Relaxed structures from a DFT study of 2H-MoTe2 (P63/mmc) with Tc on 4.17% of the Mo sites (5.4×10²⁰ cm⁻³); bulk layered crystal, periodic array of neutral dopants, at the undoped r2SCAN+rVV10 lattice

They can include metastable forms, forms that only their symmetry keeps from distorting, and reference structures, such as a clean host or a free molecule. Many lattices were held, and may come from another functional.

A doped cell (23 Mo, 1 Tc and 48 Te atoms, net moment 1 μB), relaxed in r2SCAN+rVV10 on the undoped crystal's lattice:
72
Lattice="0 12.2706 0 -10.6266 6.1353 0 0 0 14.1809" pbc="T T T"
Te -7.084 4.09 1.745
Te -3.551 4.095 1.741
Te -5.313 7.158 1.745
Te -1.771 7.158 1.745
Te -7.075 10.231 1.741
Te -3.543 10.225 1.745
Te 0 10.215 1.741
Te -8.855 13.294 1.745
Te -5.314 13.293 1.745
Te -1.754 1.033 1.783
Te 0 4.07 1.783
Te -8.873 7.168 1.783
Tc 0 2.045 3.545
Mo -3.564 2.063 3.545
Mo -5.317 5.115 3.545
Mo -1.798 5.122 3.545
Mo -7.063 8.199 3.545
Mo -3.542 8.18 3.545
Mo 0 8.177 3.545
Mo -5.31 11.25 3.545
Mo -1.766 11.22 3.545
Mo -8.829 11.258 3.545
Mo -7.084 14.316 3.545
Mo -8.861 17.355 3.545
Te -1.754 1.033 5.308
Te -7.084 4.09 5.345
Te -3.551 4.095 5.35
Te 0 4.07 5.308
Te -8.873 7.168 5.308
Te -5.313 7.158 5.345
Te -1.771 7.158 5.345
Te -7.075 10.231 5.35
Te -3.543 10.225 5.345
Te 0 10.215 5.35
Te -8.855 13.294 5.345
Te -5.314 13.293 5.345
Te -3.541 2.045 8.839
Te 0 2.045 8.838
Te -8.856 5.114 8.839
Te -5.314 5.113 8.839
Te -1.77 5.112 8.839
Te -7.086 8.18 8.839
Te -3.542 8.18 8.84
Te 0 8.18 8.839
Te -8.857 11.247 8.839
Te -5.313 11.248 8.839
Te -1.771 11.249 8.839
Te -7.084 14.316 8.84
Mo -1.769 1.024 10.636
Mo -7.085 4.091 10.636
Mo -3.542 4.09 10.636
Mo 0 4.087 10.636
Mo -8.858 7.159 10.636
Mo -5.314 7.158 10.636
Mo -1.771 7.157 10.636
Mo -7.085 10.225 10.636
Mo -3.542 10.226 10.636
Mo 0 10.226 10.636
Mo -8.856 13.292 10.636
Mo -5.312 13.293 10.636
Te -3.541 2.045 12.433
Te 0 2.045 12.434
Te -8.856 5.114 12.433
Te -5.314 5.113 12.432
Te -1.77 5.112 12.433
Te -7.086 8.18 12.433
Te -3.542 8.18 12.432
Te 0 8.18 12.432
Te -8.857 11.247 12.433
Te -5.313 11.248 12.432
Te -1.771 11.249 12.433
Te -7.084 14.316 12.432

A doped cell (23 Mo, 1 Tc and 48 Te atoms, net moment 1 μB), relaxed in r2SCAN+rVV10 on the undoped crystal's lattice:
72
Lattice="0 12.2706 0 -10.6266 6.1353 0 0 0 14.1809" pbc="T T T"
Te -7.063 4.085 1.732
Te -5.331 7.16 1.737
Te -3.55 10.22 1.732
Te -10.618 10.284 1.715
Te -5.282 13.294 1.737
Te -10.62 16.342 1.724
Te -1.7 1.025 1.817
Te -3.532 4.1 1.751
Te -8.912 7.161 1.817
Te -1.778 7.175 1.755
Te -7.08 10.235 1.753
Te -8.834 13.31 1.754
Mo -3.535 2.056 3.542
Mo -5.316 5.125 3.543
Mo -1.745 5.124 3.543
Mo -7.078 8.191 3.544
Mo -3.571 8.186 3.544
Tc -10.619 8.367 3.543
Mo -1.763 11.159 3.545
Mo -8.867 11.261 3.544
Mo -5.296 11.26 3.544
Mo -10.619 14.326 3.544
Mo -7.042 14.321 3.543
Mo -8.85 17.295 3.544
Te -1.7 1.027 5.27
Te -3.532 4.1 5.334
Te -8.912 7.161 5.271
Te -1.779 7.174 5.332
Te -7.08 10.236 5.336
Te -8.834 13.31 5.333
Te -5.282 13.295 5.35
Te -7.062 4.084 5.355
Te -5.33 7.159 5.35
Te -3.551 10.219 5.357
Te -10.619 10.283 5.371
Te -10.619 16.341 5.365
Te 0 2.043 8.837
Te -5.313 5.109 8.839
Te -1.772 5.11 8.838
Te -7.088 8.176 8.835
Te -3.544 8.177 8.838
Te 0 8.175 8.838
Te -8.855 11.245 8.838
Te -5.314 11.244 8.839
Te -1.771 11.246 8.838
Te -7.083 14.312 8.838
Te -3.539 14.311 8.835
Te -8.856 17.381 8.838
Mo -3.541 4.084 10.634
Mo 0 4.087 10.634
Mo -8.857 7.156 10.634
Mo -5.316 7.155 10.634
Mo -1.772 7.154 10.634
Mo -7.086 10.22 10.634
Mo -3.542 10.222 10.634
Mo 0 10.221 10.634
Mo -8.855 13.29 10.634
Mo -5.31 13.29 10.634
Mo -1.77 13.291 10.634
Mo -7.085 16.357 10.634
Te 0 2.043 12.432
Te -5.313 5.109 12.429
Te -1.772 5.11 12.431
Te -7.088 8.176 12.433
Te -3.544 8.177 12.43
Te 0 8.175 12.431
Te -8.855 11.245 12.43
Te -5.314 11.244 12.429
Te -1.771 11.246 12.431
Te -7.083 14.312 12.43
Te -3.539 14.311 12.434
Te -8.856 17.381 12.431
